First-principles data

Calculations on BaLa₄Au₄ (Immm) with DFT-r2SCAN yield a modulus of elasticity in shear of 14 GPa and a modulus of elasticity of 38 GPa.
Calculations on NaAu₅ (P6/mmm) with DFT-r2SCAN yield a modulus of elasticity in shear of 31 GPa and a modulus of elasticity of 84 GPa.
Calculations on BaAl₄O₇ (Pnma) with DFT-r2SCAN yield a modulus of elasticity in shear of 35 GPa and a modulus of elasticity of 81 GPa.
Calculations on TiRu2OsAl2 (Cmmm) with DFT-r2SCAN yield a modulus of elasticity in shear of 115 GPa and a modulus of elasticity of 296 GPa.
Calculations on CsTa₆Te₁₂ (P1̄) with r²SCAN+rVV10 yield a modulus of elasticity in shear of 11 GPa and a modulus of elasticity of 28 GPa.
With DFT-r2SCAN, we obtain for Ba8Sr8Ca7GdTaMo7O48 (P1) a modulus of elasticity in shear of 59 GPa and a modulus of elasticity of 153 GPa.
With DFT-r2SCAN, we obtain for Ru₄Cu (P3̄m1) a modulus of elasticity in shear of 145 GPa and a modulus of elasticity of 371 GPa.
Calculations on CoNiSi (Pnma) with DFT-r2SCAN yield a modulus of elasticity in shear of 94 GPa and a modulus of elasticity of 246 GPa.
Calculations on PdTlPb (Fmmm) with DFT-r2SCAN yield a modulus of elasticity in shear of 18 GPa and a modulus of elasticity of 51 GPa.
Calculations on 1T-GeS2 (P-3m1) with r²SCAN+rVV10 yield a modulus of elasticity in shear of 27 GPa and a modulus of elasticity of 67 GPa. When GeS2 (amorphous) is measured, the shear modulus is 6.06 GPa (glass, listed for glass transition range) and the Young's modulus is 20 GPa.
Calculations on Pd18P23S13 (P1) with DFT-r2SCAN yield a modulus of elasticity in shear of 30 GPa and a modulus of elasticity of 78 GPa.
Calculations on Na₂ZnTiSe₄ (I4̄2m) with r²SCAN+rVV10 yield a modulus of elasticity in shear of 14 GPa and a modulus of elasticity of 36 GPa.
Calculations on orthorhombic DyAlO₃ with DFT-r2SCAN yield a modulus of elasticity in shear of 127 GPa and a modulus of elasticity of 317 GPa.
Calculations on CaPbS₂ (Cmmm) with r²SCAN+rVV10 yield a modulus of elasticity in shear of 36 GPa and a modulus of elasticity of 91 GPa.
Calculations on Ca₂Pd₆B (Fm3̄m) with DFT-PBEsol yield a modulus of elasticity in shear of 53 GPa and a modulus of elasticity of 141 GPa.
With DFT-r2SCAN, we obtain for GdIr3Sn2 (P6mm) a modulus of elasticity in shear of 78 GPa and a modulus of elasticity of 199 GPa.
With r²SCAN+rVV10, we obtain for Hg₂Mo₃Br₈ (P1̄) a modulus of elasticity in shear of 6 GPa and a modulus of elasticity of 16 GPa.
With r²SCAN+U, we obtain for NiAl₂GeO₆ (P3̄m1) a modulus of elasticity in shear of 94 GPa and a modulus of elasticity of 243 GPa.
Calculations on Cu3PSe4 (P-43m) with r²SCAN+rVV10 yield a modulus of elasticity in shear of 26 GPa and a modulus of elasticity of 70 GPa.
With DFT-r2SCAN, we obtain for Al₃H₄F₅ (C2/c) a modulus of elasticity in shear of 55 GPa and a modulus of elasticity of 114 GPa.
Calculations on CsInF₃ (Fm3̄m) with DFT-PBEsol yield a modulus of elasticity in shear of 12 GPa and a modulus of elasticity of 32 GPa.
Calculations on Pb₃Hf₂O₁₀ (Pbcn) with DFT-r2SCAN yield a modulus of elasticity in shear of 62 GPa and a modulus of elasticity of 163 GPa.
With r²SCAN+rVV10, we obtain for LaMgAgAs₂ (P3m1) a modulus of elasticity in shear of 39 GPa and a modulus of elasticity of 99 GPa.
Calculations on RbCuPtS₃ (P3̄1m) with DFT-r2SCAN yield a modulus of elasticity in shear of 29 GPa and a modulus of elasticity of 75 GPa.
With DFT-r2SCAN, we obtain for Co₁₅Pt₅Cu₇Ge (P3̄m1) a modulus of elasticity in shear of 76 GPa and a modulus of elasticity of 201 GPa.
Calculations on In₄Ga₃O₉(AsO₄) (R3) with r²SCAN+rVV10 yield a modulus of elasticity in shear of 39 GPa and a modulus of elasticity of 107 GPa.
Calculations on Cu3VTe4 (P-42m) with r²SCAN+rVV10 yield a modulus of elasticity in shear of 16 GPa and a modulus of elasticity of 40 GPa.
With DFT-r2SCAN, we obtain for Na₂TlInSeS₃ (R3m) a modulus of elasticity in shear of 26 GPa and a modulus of elasticity of 66 GPa.
Calculations on Ag₁₀Te (Cmcm) with r²SCAN+rVV10 yield a modulus of elasticity in shear of 24 GPa and a modulus of elasticity of 67 GPa.
Calculations on Pd₅Tl (C2/m) with DFT-r2SCAN yield a modulus of elasticity in shear of 40 GPa and a modulus of elasticity of 110 GPa.
Calculations on C40 TaSi₂ (P6₄22) with DFT-r2SCAN yield a modulus of elasticity in shear of 157 GPa and a modulus of elasticity of 371 GPa. As measured, TaSi2 (P6422) has a shear modulus of 151 GPa (295 K, resonant ultrasound spectroscopy) and a Young's modulus of 337 GPa (293 K).
With r²SCAN+rVV10, we obtain for Si₄O₅(BO₃)₂ (P1) a modulus of elasticity in shear of 22 GPa and a modulus of elasticity of 51 GPa.